Computed values

Crystal, Symmetry, Functional, Remark, Theoretical E_gap [eV], measured
Cr3Ti3Si5, C2/m, r2SCAN meta-GGA, -, 0.0, -
Ti2Co2La3SrO12, C222, HSE06 hybrid DFT, -, 0.0, -
CuAu-type GaInP2, -, HSE06 hybrid DFT, -, 1.8, GaInP2 (phase not stated): band gap 1.8 eV
Pt4Sr2Sb3As, P-4m2, HSE06 hybrid DFT, -, 0.0, -
KCs3S4, Immm, HSE06 hybrid DFT, -, 2.4, -
CaTlKCl4, I4mm, HSE06 hybrid DFT, -, 5.4, -
Ir3Si7, Im-3m, HSE06 hybrid DFT, -, 0.8, -
TbPS4, I41/acd, r2SCAN meta-GGA, 4f levels left out, 2.6, -
Pd3Ca4Sb8, P-4m2, r2SCAN+rVV10, -, 0.0, -
Rh2Ni2Ti3As4, Pm, HSE06 hybrid DFT, -, 0.0, -
Na3LaCe2S6, C2/m, r2SCAN+rVV10, -, 0.7, -
AlMg3Sb3, Pnma, HSE06 hybrid DFT, -, 0.2, -
GaYCa2Te5, Cmc21, r2SCAN+rVV10, -, 1.0, -
mullite-type Al2Ga2Bi2O9, -, HSE06 hybrid DFT, -, 4.3, -
Y3LaO6, Ia-3, GW (G0W0@r2SCAN), -, 5.9, -
ZrTm3Li3Se8, R-3m, HSE06 hybrid DFT, 4f levels left out, 2.0, -
BaCr10S16, P-1, r2SCAN meta-GGA, -, 1.3, -
CaIn2SnCl6, R3, HSE06 hybrid DFT, -, 3.7, -
cryolite-type ScNa3Cl6, -, HSE06 hybrid DFT, -, 5.6, -
FeMnKCl6, P312, HSE06 hybrid DFT, -, 2.3, -
Ba3CoSn2O9, P-3m1, HSE06 hybrid DFT, -, 1.6, -
La5Ir4Sn10, P4/mbm, r2SCAN meta-GGA, -, 0.0, -
YPt2Si2, P4/nmm, r2SCAN meta-GGA, -, 0.0, "band gap 0 eV (a metal, no gap)"
IrGaSe3, P21/m, HSE06 hybrid DFT, -, 1.6, -
CmMnAsO, P4/nmm, HSE06 hybrid DFT, -, 1.4, -
YSrSe2F, P4/nmm, HSE06 hybrid DFT, -, 0.8, -
NpUCe2N4, P2/m, r2SCAN meta-GGA, -, 0.0, -
Ta2Ba2O7, Imma, GW (G0W0@r2SCAN), -, 4.9, -
Sm3CBr5, P-1, HSE06 hybrid DFT, 4f levels left out, 0.9, -
Pd7Se4, P21212, HSE06 hybrid DFT, -, 0.0, -
GaCdBaF7, C2/c, HSE06 hybrid DFT, -, 6.8, -
K2As2P, Fmmm, HSE06 hybrid DFT, -, 1.0, -